{"formula": "V₂Ba₃O₈", "sg": "R-3m", "xc": "r2SCAN+rVV10", "ΔE_f [eV/atom]": -3.21}
{"formula": "Ga₂ZnGeN₄", "sg": "Pmn2₁", "xc": "HSE", "ΔE_f [eV/atom]": -0.41}
{"formula": "Heusler SnAg₂Li", "xc": "GGA-PBEsol", "ΔE_f [eV/atom]": -0.25}
{"formula": "PdBa₄O₆", "sg": "R-3c", "xc": "r²SCAN", "ΔE_f [eV/atom]": -2.32}
{"formula": "KNaNbOF5", "sg": "P4/nmm", "xc": "r²SCAN", "ΔE_f [eV/atom]": -3.24}
{"formula": "CrFe14Si", "sg": "Cmmm", "xc": "r²SCAN", "ΔE_f [eV/atom]": -0.03}
{"formula": "rhombohedral Sb₂Se₃", "sg": "R-3m", "experimental value": "Sb2Se3 (Pnma): formation enthalpy = -128 kJ/mol (at 298.15 K, by direct synthesis calorimetry)", "xc": "r2SCAN+rVV10", "ΔE_f [eV/atom]": -0.27}
{"formula": "CoSc₂GeSi", "sg": "C2/m", "xc": "r²SCAN", "ΔE_f [eV/atom]": -0.83}
{"formula": "NbFe₃Ba₃Si₂O₁₄", "sg": "P321", "xc": "r2SCAN+U", "ΔE_f [eV/atom]": -2.79}
{"formula": "langasite-type NbGa₃Ba₃Si₂O₁₄", "xc": "r2SCANh", "ΔE_f [eV/atom]": -2.90}
{"formula": "Ga₃Co", "sg": "P4₂/mnm", "experimental value": "formation enthalpy = -117.6 kJ/mol (powder, 298 K, direct synthesis calorimetry)", "xc": "r²SCAN", "ΔE_f [eV/atom]": -0.19}
{"formula": "Lu₃S₄", "sg": "I4/mmm", "xc": "r²SCAN", "ΔE_f [eV/atom]": -2.25}
{"formula": "beta-Ga₂O₃", "experimental value": "formation enthalpy = -1105 kJ/mol", "xc": "HSE", "ΔE_f [eV/atom]": -1.96}
{"formula": "MoSr₃N₄", "sg": "C2/c", "xc": "HSE", "ΔE_f [eV/atom]": -0.93}
{"formula": "AlCdAgTe₃", "sg": "C222₁", "xc": "HSEsol", "ΔE_f [eV/atom]": -0.48}
{"formula": "Ir₂Gd₇Se₂", "sg": "Imm2", "xc": "r²SCAN", "ΔE_f [eV/atom]": -1.11}
{"formula": "SiS", "sg": "Pnma", "xc": "r²SCAN", "ΔE_f [eV/atom]": -0.09}
{"formula": "Bi₂O₆C₄", "sg": "C2/m", "xc": "r²SCAN", "ΔE_f [eV/atom]": -0.88}
{"formula": "Zn2InSbN4", "sg": "Pmn21", "xc": "HSE", "ΔE_f [eV/atom]": 0.09}
{"formula": "AgAsO₃", "sg": "R-3", "xc": "r²SCAN", "ΔE_f [eV/atom]": -0.99}
{"formula": "Ga₃Fe₂Mn", "sg": "P4/mmm", "xc": "r²SCAN", "ΔE_f [eV/atom]": -0.08}
{"formula": "La5IrS4", "sg": "I4/m", "xc": "r²SCAN", "ΔE_f [eV/atom]": -2.09}
{"formula": "Hg₂La", "sg": "P6/mmm", "xc": "r²SCAN", "ΔE_f [eV/atom]": -0.58}
{"formula": "InRuSc₂", "sg": "P4/mmm", "xc": "r²SCAN", "ΔE_f [eV/atom]": -0.66}
{"formula": "AuI₂", "sg": "C2/m", "xc": "r2SCAN+rVV10", "ΔE_f [eV/atom]": -0.02}
{"formula": "Ti₂ScN₂", "sg": "Immm", "xc": "r²SCAN", "ΔE_f [eV/atom]": -1.70}
{"formula": "Sc4NiBi2", "sg": "I4/mcm", "xc": "r²SCAN", "ΔE_f [eV/atom]": -0.64}
{"formula": "Sb₂Se", "sg": "P-3m1", "xc": "r2SCAN+rVV10", "ΔE_f [eV/atom]": -0.14}
{"formula": "NaSr2NdTi4O12", "sg": "P-42m", "xc": "r2SCAN+rVV10", "ΔE_f [eV/atom]": -3.43}
{"formula": "Al₈Cr₄Tm", "sg": "I4/mmm", "xc": "r²SCAN", "ΔE_f [eV/atom]": -0.30}
{"formula": "ZnCu₂SiTe₃S", "sg": "Cm", "xc": "r²SCAN", "ΔE_f [eV/atom]": -0.31}
{"formula": "In₂SrP₂", "sg": "P6₃/mmc", "xc": "HSE", "ΔE_f [eV/atom]": -0.71}